Simulation summary

Crystal & Symmetry & Case & Theory & Remark & Result & experiment \\
\hline
LiAg$_2$SbI$_6$ & #83 & - & MS2 & - & computed electronic band gap 0.20 eV & - \\
BN & - & nanosheet, ε = +2.4% along the shortest lattice translation, zero transverse strain & r²SCAN & - & strain energy per atom 14.21 meV per atom; 2D uniaxial stress σ (positive in tension) 6.858 N/m & - \\
VSnO4 & Cmmm & - & PET-OMat-S (machine-learned potential) & - & average volume per atom 11.4 A^3/atom & - \\
BaZnOS & #63 & - & LDA & - & computed electronic band gap 2.05 eV & band gap = 3.9 eV (powder, diffuse reflectance) \\
LaNaOS & #129 & - & PBEsol & - & formation energy from the elements -2.34 eV per atom & - \\
Al2AsBi & P3m1 & on the lattice of Al2AsSb & PBE & - & lowest zone-center optical phonon frequency (negative if imaginary) 37.79 cm-1 & - \\
InGa5As6 & Pmm2 & +6.75% shear strain between [001] and [100] & HSE06@PBE & doubtful: the step to a band edge, which was taken from another method's bands, may not hold here & computed lowest direct bandgap 0.247 eV & - \\
LiCr3Ag4O8 & R-3m & - & PBE+U & - & maximum atom-resolved spin moment 2.980 μB & - \\
PtAgCu$_4$ & #6 & - & PBE & - & electronic density of states near the Fermi level (within about 0.2 eV) 0.290 states/eV per atom & - \\
fluorite-type SrCl2 & Fm-3m & - & HSE06+D3(BJ)-ATM & - & computed lowest direct bandgap 6.810 eV & band gap = 7.5 eV \\
Cd$_2$Zn$_2$S$_3$Se & #156 & +3% biaxial (0001) strain at constant perpendicular cell length & PBEsol & doubtful & strain energy per atom 16.28 meV per atom & - \\
cubic CaTiO$_3$ & - & - & LDA & - & electron effective mass m* 0.51 mₑ & - \\
Sc2GaAlO6 & Cm & - & PBE & - & electron effective mass m* 0.46 mₑ & - \\
Tb2EuNi2 & C2/m & - & PBE+U & - & a 13.27 Å; b-axis length 3.864 Å; c-axis length 9.916 Å; cell angle beta (conventional cell) 106.9 deg & - \\
Rb$_4$PtPdF$_{12}$ & #166 & (0001)-plane biaxial strain: -1.6% & rev-vdW-DF2 & - & computed electronic band gap 1.57 eV & - \\
Ba2CaTa3O9 & P4/mmm & on the lattice of Sr2CaTa3O9 & PBEsol & doubtful & electronic density of states near the Fermi level (within about 0.4 eV) 0.216 states/eV per atom & - \\